DFT results

DD-r2SCANH with spin-orbit coupling predicts that rhombohedral K6OI4 in R-3c has a calculated band gap of 4.88 eV. r2SCAN+rVV10 predicts that LaCoSi3 in I4mm has a theoretical density of 5.64 g/cc, a formation energy ΔE_cp relative to the most competing phases of -6 meV per atom, a cohesive energy E_c of 5.38 eV per atom and a DOS at the Fermi level of 0.37 per eV per atom. DFT (PBEsol) predicts that TiAg20Au15 in Pmm2 has a compression modulus of 142 GPa. r2SCAN meta-GGA predicts that ZnAl3 in Pm-3m has a volume of 15.7 Å3/atom. r2SCAN meta-GGA gives orthorhombic Hf3Ni2Si3 in Cmcm an average energy of a set of vacancies of 2.30 eV. RPBE gives cubic TiCoRuGa(110) surface in F-43m a ΔE_OH* (RPBE) of -0.81 eV, a ΔE_Cl (RPBE) of -1.65 eV and a RPBE adsorption energy difference ΔE_Cl − ΔE_OH of -0.836 eV. HSE06 hybrid DFT gives orthorhombic Cu2ZnIn2S5 in C222_1 a calculated smallest direct band-gap energy E_g,dir of 1.53 eV, a bandgap calculated with spin–orbit coupling (SOC) of 1.52 eV, a theoretical density of 4.56 g/cc and a formation energy ΔE_cp relative to the most competing phases of 2 meV per atom. r2SCAN meta-GGA gives the (110) surface of TiTaN2 in P4/mmm a surface energy γ of 1.34 J m⁻². r2SCAN meta-GGA predicts that L12 CrPd3(110) surface in Pm-3m has a surface energy γ of 1.83 J m⁻². r2SCAN meta-GGA predicts that PdAsS in P213 has a theoretical density of 6.59 g/cc, a formation energy ΔE_cp relative to the most competing phases of -50 meV per atom, a cohesive energy E_c of 3.72 eV per atom and a DOS at the Fermi level of 0.48 per eV per atom. As measured, CdZn4S5 (alloy, F-43m) has a band gap of 3.25 eV (film, 190 nm, optical absorption). HSE06+D3 gives CdZn4S5 in I-4 a calculated smallest direct band-gap energy E_g,dir of 3.13 eV, a bandgap calculated with spin–orbit coupling (SOC) of 3.10 eV, a theoretical density of 4.40 g/cc and a formation energy ΔE_cp relative to the most competing phases of 6 meV per atom. r2SCAN meta-GGA gives tetragonal Ta4GaSi in P4/nbm a modulus of elasticity in shear of 131 GPa and a Young's modulus E of 328 GPa. HSE06 hybrid DFT gives orthorhombic Cr2SnTeO8 in Cmmm a maximum local magnetic moment of 2.43 Bohr magnetons, a volume magnetization μ_0M of 0.00 T and an energy advantage of parallel spin alignment over the best alternative arrangement of -6 meV per magnetic atom. r2SCAN+rVV10 predicts that the (001) surface of AgAl3As2Te2 in P-4m2 has an IP of 4.66 eV. r2SCAN meta-GGA gives tetragonal ZnBeGe2N4(211) surface in I-4 (remark: may be polar) a surface energy γ of 2.36 J m⁻². PBE0 predicts that tetragonal Ba16Hf7RuO32 in P4/mmm has a ΔE_f of -3.12 eV per atom.